Computed values

- orthorhombic SrHgGeSe4 in Ama2, at 3 GPa: HSE06 hybrid DFT calculated lowest direct band-gap energy E_dir 1.892 eV; vs measured: SrHgGeSe4 (Ama2) at ambient pressure: optical gap = 2.42 eV (at an unstated temperature)
- tetragonal MoIr3Al2 in P4/mmm: PET-MAD-S 1.6 (machine-learned potential) bulk modulus B 224 GPa
- cubic ScMn2 in Fd-3m: PBEsol+SOC (remark: doubtful) magnetization M 0.11 μB/atom
- HfV2TiN2 in Pm: r2SCAN meta-GGA (remark: doubtful: the cell's symmetry or starting geometry may have kept it from a lower structure) average V-site bond length (3 nearest neighbors) 2.011 Å
- trigonal Ca2PdAu3In2 in P3m1, at 4 GPa: HSE06 hybrid DFT volume 21.0 Å³ per atom
- tetragonal Cr2Rh3 in I4/mmm: DFT (PBEsol) cell length a 2.637 Å, cell length c 18.18 Å, theoretical density 10.84 g cm⁻³, avg. NN distance rNN 2.542 Å
- rhombohedral ScGe3O6H3 in R3m, at 6 GPa: DFT (PBEsol) volume 11.6 Å³ per atom
- orthorhombic YbCuIn2 in Cmcm: DFT (PBEsol) (remark: doubtful) D(E) averaged from about 0.2 eV below to about 0.2 eV above EF 2.048 states/eV per atom
- monoclinic C2H6Cl2SO in P21, at 2 GPa: rVV10 (remark: without LO-TO splitting) top zone-centre optical mode 3116 1/cm
- tetragonal HfRh4Zn2Si in P4/mmm: rMS-RPBEl D(E) averaged from about 0.2 eV below to about 0.2 eV above EF 0.211 states/eV per atom
- hexagonal InGaS3 in P61: GAM hole effective mass (harmonic mean over directions) 5.623 m0
- cubic Hf4Ir3RhPt4Zn4 in P-43m: r2SCAN meta-GGA D(E) averaged from about 0.4 eV below to about 0.4 eV above EF 0.505 states/eV per atom
- InAl2 in P-3m1, -3% biaxial strain in the (0001) plane: DFT (PBEsol) calculated electronic band gap 0.00 eV
- tetragonal UCo2Ge2 in I4/mmm, (001) plane strained biaxially by +1.6%: r2SCAN meta-GGA D(E) averaged from about 0.2 eV below to about 0.2 eV above EF 1.136 states/eV per atom, spin polarization near the Fermi level 46.43 %, highest spin moment of any atom 2.248 μB
- cubic Zn2Gd in Fd-3m, ε_[110] = -1%, uniaxial: PET-OMat-S (machine-learned potential) strain energy 0.550 meV per atom, uniaxial tensile stress (negative in compression) -0.898 GPa
- AlB2-type VB2 in P6/mmm: DFT-LDA volume 7.5 Å³ per atom; vs measured: volume = 7.82 Å³/atom (diffraction)
- trigonal TiNb3CN3 in P3m1: DFT (PBEsol) calculated electronic band gap 0.00 eV
- La2MnZnAs2S2 in P-4m2: MVS magnetization M 0.00 μB/atom
- hexagonal Zr4C2TeSe in P-6m2: LDA (VWN) calculated electronic band gap 0.00 eV
- monoclinic Cs2CaZn2S4 in C2/m, +2% strain along [010], no Poisson relaxation: HSE06 hybrid DFT calculated electronic band gap 3.56 eV
- orthorhombic C3H3BrO2 in Cmc21, at 2 GPa: PBEsol+D4 calculated electronic band gap 2.68 eV
- Pt3Se2 in R32: rev-vdW-DF2 volume 19.2 Å³ per atom
- trigonal InGa2Al3P6 in P3m1: SOGGA11-X volume 21.4 Å³ per atom
- hexagonal CoPdS2 in P-6m2: OFR2 volume 15.1 Å³ per atom
- trigonal Ti6PdSn in P-3: r²SCAN+D3(BJ) volume 16.5 Å³ per atom
- naphthalene (C10H8), at 1 GPa: MACE-MPA-0+D3(BJ) (machine-learned potential) (remark: doubtful: it relaxed to a cell whose proportions differ from the given one's by over 8%) volume 9.0 Å³ per atom; vs measured: C10H8 (P21/c) at ambient pressure: volume = 10.22 Å³/atom (173 K, diffraction)
- CdHg3Zn4S8 in P3m1: DFT-LDA (remark: doubtful: the gap is so narrow that the bands may be inverted) CBM effective mass 0.06 m0
- InBiSb2S3Te3 in Cm, Cm order with 67% unlike pairs: HSE06+D3(BJ) (remark: doubtful: it includes the strain energy of another functional's geometry) energy relative to the Pm ordering 4.699 meV per atom
- cubic TiTaMoCo in F-43m: r2SCAN meta-GGA elastic constant C44 81.89 GPa, polycrystalline Poisson's ratio ν (Hill average) 0.295, aggregate compressional wave velocity VP 5.670 km/s, polycrystalline shear wave velocity 3.058 km/s, ΘD (elastic) 414.2 K
- rhombohedral WCu4 in R-3m, constrained to the WPd4 lattice: EAM (force field) bulk modulus B 70 GPa
- hexagonal YbRu3B2 in P6/mmm: TPSS volume 12.9 Å³ per atom; vs measured: volume = 12.89 Å³/atom (diffraction)
- orthorhombic Ta2Ni5Pd5 in Pmmm, ε_[010] = -3%, uniaxial: LDA (VWN) D(E) averaged from about 0.4 eV below to about 0.4 eV above EF 0.777 states/eV per atom